Computed values

LaInGe (P63/mmc) by PBE -> atomic volume 26.6 Å³ per atom
Li8SO3 (Pm-3m, cubic) by PET-OMAD-S (machine-learned potential) -> atomic volume 9.7 Å³ per atom
zinc-blende InP (F-43m), at 1.5 GPa by GFN1-xTB (tight binding) -> atomic volume 26.1 Å³ per atom; vs experiment: InP (F-43m) at ambient pressure: volume = 25.41 Å³/atom (diffraction)
NaAu2 (Fd-3m, cubic) by SevenNet-0 (machine-learned potential) -> atomic volume 21.0 Å³ per atom; vs experiment: volume = 20.16 Å³/atom (diffraction)
ScAuGe (P6_3mc, hexagonal) by SevenNet-l3i5 (machine-learned potential) -> atomic volume 19.1 Å³ per atom; vs experiment: volume = 18.34 Å³/atom (diffraction)
hexagonal tantalum diboride by PET-OMAD-S (machine-learned potential) -> atomic volume 9.0 Å³ per atom; vs experiment: volume = 8.93 Å³/atom (diffraction)
sodium bromide (NaBr) (Cmcm, orthorhombic) by PET-OMat-S (machine-learned potential) (remark: doubtful: it relaxed to a cell whose proportions differ from the given one's by over 8%) -> atomic volume 30.6 Å³ per atom; vs experiment: NaBr (Fm-3m): volume = 26.65 Å³/atom (305 K, diffraction)
hexagonal-diamond germanium by PET-OMAD-S (machine-learned potential) -> atomic volume 22.8 Å³ per atom; vs experiment: Ge (Fd-3m): volume = 22.64 Å³/atom (298 K, diffraction)
rosiaite (lead metaantimonate), -1% isotropic strain within the (0001) plane by PET-MAD-S 1.6 (machine-learned potential) -> atomic volume 14.7 Å³ per atom; vs experiment: unstrained PbSb2O6 (P-31m): volume = 14.54 Å³/atom (diffraction)
L12 Pt3Sn (Pm-3m, cubic), at p = 9 GPa by LDA -> atomic volume 15.2 Å³ per atom; vs experiment: Pt3Sn (Pm-3m) at ambient pressure: volume = 16.00 Å³/atom (diffraction)
rutile ruthenium oxide, +0.75% [110] uniaxial strain by PBE -> atomic volume 10.8 Å³ per atom; vs experiment: unstrained RuO2 (P42/mnm): volume = 10.46 Å³/atom (diffraction)
Li2CuSb (F-43m, cubic) by LDA -> atomic volume 14.9 Å³ per atom
TiWN (I41md) by r²SCAN -> atomic volume 11.9 Å³ per atom
ZrInN2 (P4/mmm, tetragonal) by PBEsol -> atomic volume 12.4 Å³ per atom
AlB2-type VB2 (P6/mmm) by optB86b-vdW -> atomic volume 7.8 Å³ per atom; vs experiment: volume = 7.93 Å³/atom (295 K, diffraction)
SnSi3O8 (Immm) by PET-OMAD-S (machine-learned potential) -> atomic volume 8.9 Å³ per atom